Calculated properties

formula; symmetry; system; theory; remark; result; experiment
glassy In10Ge5S85; -; -; r2SCAN; -; dielectric constant κ (static) 6.971; -
rhombohedral FeCuO2; -; -; HSE06; in its own antiferromagnetic order; magnetic moment per atom 0.0 μ_B/atom; saturation moment per atom = 1.25 μB (delafossite, rhombohedral, powder, in a saturating field, 8 K, pulsed-field magnetization)
CuCoPu2O8; Cmmm; -; r2SCAN+U shifted to the HSE06 gap; -; refractive index at 589 nm 2.90; -
monoclinic HfSrGe2O7; C2, no. 5; -; r2SCAN; -; "u_rms(Sr) along a at 298 K 0.096 Å; √⟨u_b²⟩ of Sr at 298 K 0.074 Å; rms displacement of Sr along c at 298 K 0.129 Å; u_rms(Hf) along a at 298 K 0.062 Å; √⟨u_b²⟩ of Hf at 298 K 0.063 Å; rms displacement of Hf along c at 298 K 0.063 Å"; -
triclinic PtSi3As2; P1, no. 1; Sn incorporated on the As sublattice (Sn_As), Wyck. 1a, frac. coords. 0.44 0.69 0.31; HSE06; -; "trap level E_t − E_v (0/1-) 0.00 eV; trap depth E_c − E_t (0/1-) 0.76 eV"; -
Pnma SrNbO3(101)/F-43m BN(100); -; -; r2SCAN+rVV10 with HSE06 band edges; this method failed a lab check: a barrier's change between two metals on one substrate; "n-SBH 3.85 eV; p-SBH 1.94 eV"; -
orthorhombic NpZnLi2F8; Cmmm, no. 65; -; r2SCAN; -; local magnetic moment on Np 2.52 μ_B; -
trigonal IrInFeO6; P-31c, no. 163; -; r2SCAN; -; Θ_CW -403 K; -
Sc2IrPt; P4/mmm; -; r2SCAN; -; "Ir quadrupolar coupling magnitude 202 MHz; max. NQR freq. (Ir) 101 MHz; principal EFG component V_zz at the Pt site 1.27 ×10²¹ V/m²; (V_xx − V_yy)/V_zz at the Pt site 0.00"; -
VNi6Ir; Amm2; 193Ir Mössbauer spectrum; r2SCAN; -; "Mössbauer quadrupole splitting of iridium -1.24 mm/s; principal EFG component V_zz at the Ir site -7.54 ×10²¹ V/m²; (V_xx − V_yy)/V_zz at the Ir site 0.66"; -
tetragonal AuCo2Ta2; P4/mbm, no. 127; -; r2SCAN + spin-orbit coupling; -; "MCA constant -0.38 MJ/m³; magnetic anisotropy ΔE -0.086 meV per magnetic atom"; -
monoclinic Eu2CsF7; C2/m, no. 12; -; r2SCAN; -; "energy separation between the spin-up and spin-down valence band maxima 1.49 eV; onset of opposite-spin states above the bottom of the conduction band 3.77 eV"; -
trigonal AlInAg2O4; P-3m1, no. 164; Al antisite on the In site (Al_In), in equilibrium with the host's decomposition products; r2SCAN with HSE06 band edges; Its formation energy is below zero at every Fermi level, so either the crystal takes up this defect in bulk, or a competing phase that would limit it isn't listed; midgap formation energy -0.64 eV; -
hexagonal Pt3PdCaB; P6/mmm, no. 191; -; r2SCAN; -; "principal EFG component V_zz at the B site -0.47 ×10²¹ V/m²; B quadrupolar coupling magnitude 0.463 MHz"; -
Ca2Zn2P3; C2/m; electrons; HSE06 + spin-orbit coupling; -; absolute Seebeck coefficient S(T = 300 K) at doping level N = 1e+21 cm⁻³ -9 μV K⁻¹; -
rhombohedral Al4AuGdGe2; R-3m, no. 166; 197Au Mössbauer spectroscopy; r2SCAN; -; "Mössbauer quadrupole splitting of gold 0.75 mm/s; principal EFG component V_zz at the Au site 7.05 ×10²¹ V/m²; (V_xx − V_yy)/V_zz at the Au site 0.00"; -